rev-vdW-DF2 gives Ge2ZnO3 (P4mm) a density of 4.787 g/cm³, a mean distance to the nearest neighbour of 2.041 Å, a lattice constant a of 3.730 Å, a lattice constant c of 12.89 Å and a mean distance from the Ge site to its 4 nearest neighbours of 2.108 Å.
GGA-PBE predicts that Ti$_8$C$_5$ (R$\bar{3}$m, rhombohedral) ((0001) in-plane biaxial strain of -3.6%) has a density of states within about 0.4 eV of the Fermi level of 0.513 states/eV per atom, an energy relative to the unstrained cell of 47.80 meV/atom and a mean in-plane stress, positive in tension of -16.98 GPa.
r2SCAN+rVV10 predicts that Al5P2As3 (R3m) has a hole mass (harmonic mean over directions) of 0.308 m_e.
DFT-LDA predicts that GeZrO$_4$ (P$\bar{4}$m2, tetragonal) (remark: doubtful: it includes the strain energy of another functional's geometry) has a formation energy of -2.66 eV per atom.
GLLB-SC predicts that ordered Ga$_{0.5}$Al$_{1.5}$O$_3$ (Pm, monoclinic) (ε$_{biax}$ = +2.4% in the (001) plane, all other strains zero) has a calculated band gap of 5.49 eV. Experiment gives Ga0.5Al1.5O3 (alloy, R-3c) a band gap of 7.88 eV (film, XPS energy-loss onset).
DFT-LDA predicts that ordered In$_{0.5}$Ga$_{0.5}$P (P3m1, trigonal) (-1.6% axial strain in the [0001] direction) has an energy relative to the unstrained cell of 2.808 meV/atom and a uniaxial stress, positive in tension of -2.470 GPa.
WC gives ZrTi$_5$C$_2$N$_2$ (C2, monoclinic) a calculated band gap of 0.00 eV.
r²SCAN predicts that Mg$_2$Cd$_2$S$_3$Se (Cmmm, orthorhombic) (remark: doubtful) has a hole mass (harmonic mean over directions) of 0.370 m_e.
MACE-MPA-0 (machine-learned potential) predicts that Hf3Mo2WC3N3 (P31m) (+2% biaxial strain in the (0001) plane) has an energy relative to the unstrained cell of 12.80 meV/atom and a mean in-plane stress, positive in tension of 8.788 GPa.
GGA-PBEsol predicts that Cu6SeS5 (P3m1) has a volume of 16.8 Å³ per atom.
r²SCAN gives LiPtAl$_2$ (Fm$\bar{3}$m, cubic) a density of states within about 0.2 eV of the Fermi level of 0.228 states/eV per atom and a mean Fermi velocity of 10.50 10⁵ m/s.
GGA-PBE predicts that RbInZr$_2$O$_6$ (I$\bar{4}$2m, tetragonal) has a mean electron effective mass of 0.45 electron masses.
r²SCAN predicts that HfTi$_2$N$_3$ (I4/mmm, tetragonal) (remark: doubtful: it includes the strain energy of another functional's geometry) has a formation energy of -1.98 eV per atom.
DFT-LDA predicts that Hg2CuTi-type Mn$_2$CoGe has a volume of 11.0 Å³ per atom.
PW91 gives CaF$_2$ (Pnma, orthorhombic) a formation energy of -3.90 eV per atom. Experiment gives CaF2 (Fm-3m) a formation enthalpy of -1219.6 kJ/mol.
CHGNet 0.3.0 (machine-learned potential) predicts that cubic BN ((001) in-plane biaxial strain of +2%) (remark: without LO-TO splitting) has a highest zone-center phonon frequency of 855 cm⁻¹. When unstrained BN (zinc blende (cubic), F-43m) is measured, the highest zone-centre phonon is 1056 cm⁻¹ (Raman scattering).